- hexagonal MoN2 (molybdenum dinitride) (P-6m2, hexagonal), +0.75% (0001) biaxial strain: PBEsol+DMFT theoretical energy band gap 1.1 eV
- tetragonal Be1 Cd2 Mg1 Te4 (P-42m, tetragonal): r2SCAN+D3(BJ) theoretical energy band gap 2.1 eV
- orthorhombic Al1 B2 N3 (Imm2, orthorhombic), (010) plane strained biaxially by +2%, remaining dimensions unchanged: DD-RSH-CAM theoretical energy band gap 5.3 eV
- Ruddlesden-Popper barium orthostannate (I4/mmm, tetragonal): QSGW theoretical energy band gap 5.7 eV
- orthorhombic Mo2 Si3 Ti1 (Amm2, orthorhombic), uniaxial strain ∥ [010]: -0.75%: MS-PBEl theoretical energy band gap 0.0 eV
- monoclinic Mn1 Rh2 (C2/m, monoclinic): LDA (remark: not the ground state) theoretical energy band gap 0.0 eV
- tetragonal perovskite potassium niobium oxide, uniaxial strain ∥ [001]: -2%: DD-r2SCANH theoretical energy band gap 3.4 eV
- monoclinic Cl2 Nb1 Se2 (C2/m, monoclinic): r2SCAN+D3(BJ) theoretical energy band gap 0.9 eV
- zinc-blende SiGe (F-43m), at 1.5 GPa: HSE06 theoretical energy band gap 1.1 eV [measured: Si0.5Ge0.5 (alloy, amorphous): optical gap 1.45 eV (film, hydrogenated a-Si,Ge:H, about 50 at.% Ge, glow discharge, Tauc plot)]
- orthorhombic Ag1 Cs1 Cu3 K3 (Pmm2, orthorhombic): r²SCAN theoretical energy band gap 0.0 eV
- monoclinic As4 Nb1 Ta3 (C2, monoclinic): r2SCAN+rVV10 theoretical energy band gap 0.0 eV
- Cu2GeS3 (Imm2): HSE06 (remark: doubtful) theoretical energy band gap 0.7 eV [measured: Cu2GeS3 (Cc): band gap 1.59 eV (exciton photoluminescence)]
- trigonal Ag1 Ir2 Ru3 (P3m1, trigonal): WC theoretical energy band gap 0.0 eV
- hexagonal As1 Ni1 Ta1 (P6_3/mmc, hexagonal): HSE12s theoretical energy band gap 0.0 eV
- monoclinic Mo5 S6 Se4 (Cm, monoclinic): DSH theoretical energy band gap 1.4 eV
- tetragonal Be1 Cu2 S4 Sn1 (I-42m, tetragonal): PBE0-1/3 theoretical energy band gap 2.7 eV
- tetragonal Y2O2Te (yttrium oxytelluride) (I4/mmm, tetragonal): HSE06 theoretical energy band gap 1.6 eV
- tetragonal Ba3 Hf2 O7 (I4/mmm, tetragonal), -1.5% (100) biaxial strain: B3PW91 theoretical energy band gap 5.4 eV
- D019 Fe3Ga, uniaxial strain ∥ [0001]: -0.8%: HSE06 theoretical energy band gap 0.0 eV
- trigonal Ge8 Pb1 Sn3 (P3m1, trigonal), -1.5% (11-20) biaxial strain: r2SCAN+rVV10 theoretical energy band gap 0.0 eV
- cubic F6 Fe1 Pb1 (Fm-3m, cubic): r²SCAN theoretical energy band gap 0.0 eV
- orthorhombic As2 Ga1 In3 P2 (Amm2, orthorhombic), [100], [010] shear strain component = +1.12%: RS-DDH theoretical energy band gap 0.6 eV
- rhombohedral Cd1 Se3 Te1 Zn3 (R3m, rhombohedral): mTASK theoretical energy band gap 2.3 eV
- rhombohedral Al5 P1 Sb4 (R3m, rhombohedral), under 1.5 GPa pressure: LDA theoretical energy band gap 0.2 eV
- orthorhombic Cd1 Se1 Te3 Zn3 (Amm2, orthorhombic): r2SCAN+SOC theoretical energy band gap 1.1 eV
- half-Heusler VFeSb: HSE06 theoretical energy band gap 1.5 eV
- tetragonal Ba2 O4 W1 (I4/mmm, tetragonal): HSE06 theoretical energy band gap 0.0 eV
- monoclinic C1 N2 Ti6 Zr3 (C2/m, monoclinic): LAK theoretical energy band gap 0.0 eV
- cubic Be3 Cd1 Te4 (P-43m, cubic), in the Be3ZnTe4 lattice: PBEsol theoretical energy band gap 1.7 eV
- orthorhombic Al1 Mo5 (Cmmm, orthorhombic), in the Nb5Al lattice: HSE06 theoretical energy band gap 0.0 eV
- orthorhombic In1 N2 Sc1 (Pmmn, orthorhombic): SCAN theoretical energy band gap 2.2 eV
- orthorhombic Br5 Cs1 Mg1 Rb2 (Immm, orthorhombic), +1.5% (100) biaxial strain: HSE06 theoretical energy band gap 4.9 eV